Formula	Symmetry	System	Method	Remark	Result	experiment
TiMoNb3Ru5	Pm, #6	-	PBE	-	cell volume per atom 15.5 Å^3/atom	-
VHI	P63/mmc, #194	at 8 GPa	LDA	-	electronic density of states near the Fermi level (within about 0.2 eV) 1.019 states/eV per atom; spin polarization near EF 98.68 %; maximum site-projected spin moment 2.481 μ_B	-
CuAu-ordered Ga0.5Al0.5As	P-4m2, #115	-	PET-OMAD-S (machine-learned potential)	-	cell volume per atom 22.8 Å^3/atom	-
NiCu7	Cmmm, #65	at 16 GPa	PBE	-	electronic density of states near the Fermi level (within about 0.2 eV) 0.356 states/eV per atom	-
HfTiN	Cmmm, #65	-	PBEsol	-	lattice parameter along the a axis 6.948 angstrom; length of lattice vector b 7.491 angstrom; length of lattice vector c 3.122 angstrom; density 9.824 g/cm³; mean nearest-neighbor separation 2.119 angstrom; shortest center-to-vertex distance in the N coordination polyhedron 2.084 angstrom	-
Sr2MgB2O6	C2/m, #12	+1.5% biaxial strain in the (010) plane	PBE	-	conduction-band effective mass 0.46 m₀	-
ordered Ga0.5Al0.5P	R3m, #160	-2.4% biaxial strain in the (0001) plane	PBEsol	-	lattice strain perpendicular to the (0001) planes 1.278 %	-
stannite Cu2HgSnS4	-	-	PBEsol	-	lattice parameter along the a axis 5.540 angstrom; length of lattice vector c 10.89 angstrom; density 5.711 g/cm³; mean nearest-neighbor separation 2.336 angstrom	a = 5.58, c = 10.86 Å (single crystal, 296 K, single-crystal XRD), density = 5.56 g/cm³ (tetragonal, directly measured, not X-ray)
tetragonal BaTiO3	P4mm	-3% uniaxial strain along [001]	PBE	doubtful	directional harmonic mean hole mass ⟨1/mh*⟩⁻¹ 1.191 m₀	-
FePtNi2	Pmm2, #25	-4.5% biaxial strain in the (001) plane	PBE	-	lattice parameter along the a axis 3.494 angstrom; length of lattice vector b 3.546 angstrom; length of lattice vector c 7.730 angstrom; density 12.77 g/cm³; mean nearest-neighbor separation 2.489 angstrom; shortest center-to-vertex distance in the Fe coordination polyhedron 2.489 angstrom	-
WMoSe3Te	-	nanosheet, +0.75% uniaxial strain in its plane, at right angles to a shortest lattice vector	PBE	-	in-plane strain perpendicular to the loading direction -0.145 %	-
YScAl2O6	P21/c	-	MACE-MPA-0 (machine-learned potential)	-	lowest Γ-point phonon frequency excluding acoustic modes (imaginary reported as negative) -138.6 1/cm	-
Hf2V2WMo	C2/m, #12	-	PBE	-	cell volume per atom 17.2 Å^3/atom	-
Mg3SnZn2O6	Cm	-	LDA	-	calculated E_gap 1.09 eV	-
ZrTi2N3	Immm, #71	-	r²SCAN	-	enthalpy of formation -1.93 eV atom⁻¹	-
Ge2VSbTe5	P3m1, #156	-	rev-vdW-DF2	-	lattice parameter along the a axis 4.160 angstrom; length of lattice vector c 16.67 angstrom; density 6.356 g/cm³; mean nearest-neighbor separation 2.876 angstrom	-
Al3SbAs2	P3m1	-3% biaxial strain in the (0001) plane	MACE-MPA-0 (machine-learned potential)	-	cell volume per atom 24.3 Å^3/atom	-
ordered Hf0.8Zr0.2N	R-3m, #166	+2% biaxial strain in the (010) plane	PET-OMAD-S (machine-learned potential)	-	cell volume per atom 11.7 Å^3/atom	-
Ge5HfN8	Pm, #6	-	mBJ	doubtful	directional harmonic mean hole mass ⟨1/mh*⟩⁻¹ 1.711 m₀	-
ordered SnS0.125Te0.875	Pmmm, #47	-2% biaxial strain in the (100) plane	PBEsol	-	strain energy 7.970 meV per atom; ⟨σ∥⟩ (tension positive) -2.094 GPa	-
Cd4S2SeTe	Cm	-	MS2	-	cell volume per atom 28.3 Å^3/atom	-
NbMoSe2Te2	P3m1, #156	-	r²SCAN	-	electronic density of states near the Fermi level (within about 0.2 eV) 0.531 states/eV per atom	-
KLaTi2O6	P4/mmm, #123	+1.5% biaxial strain in the (100) plane	LDA	-	strain energy 6.254 meV per atom; ⟨σ∥⟩ (tension positive) 5.951 GPa	-
ordered Cd0.5Hg0.5S	Cm, #8	+1% uniaxial strain along [100]	AM05	-	cell volume per atom 25.5 Å^3/atom	-
ScVBC	Pmmn, #59	-	PBE	-	maximum site-projected spin moment 0.000 μ_B	-
ScGaB2N4	P-42m	+0.8% uniaxial strain along [110]	PBEsol	-	lattice parameter along the a axis 4.013 angstrom; length of lattice vector c 4.446 angstrom; density 4.461 g/cm³; mean nearest-neighbor separation 1.730 angstrom; shortest center-to-vertex distance in the N coordination polyhedron 1.643 angstrom; longest N bond length in the first coordination shell 1.655 angstrom	-
WNb3Te8	Imm2, #44	-	rev-vdW-DF2	-	density 7.802 g/cm³; mean nearest-neighbor separation 2.775 angstrom; lattice parameter along the a axis 3.634 angstrom; length of lattice vector b 27.67 angstrom; length of lattice vector c 6.281 angstrom; average Nb-site bond length (6 nearest neighbors) 2.799 angstrom	-
GeSb2Se4	-	sheet, -1.5% biaxial strain in its plane	LDA	doubtful	electron affinity (EA) 5.40 eV	-
ordered GaSe0.5S0.5	-	nanosheet, -1% biaxial strain in its plane	PBE	doubtful	ionization energy 6.18 eV	-
Ta6AlSb	Pm-3, #200	-	WC	-	calculated E_gap 0.00 eV	-
CSi3	R3m	+2.4% biaxial strain in the (0001) plane	GFN1-xTB (tight binding)	doubtful: the gap is so narrow that the bands may be crossed or inverted	calculated Eg^dir 0.047 eV	-
ZrWSb2O2	Cm, #8	-	r²SCAN	-	electronic density of states near the Fermi level (within about 0.4 eV) 0.439 states/eV per atom	-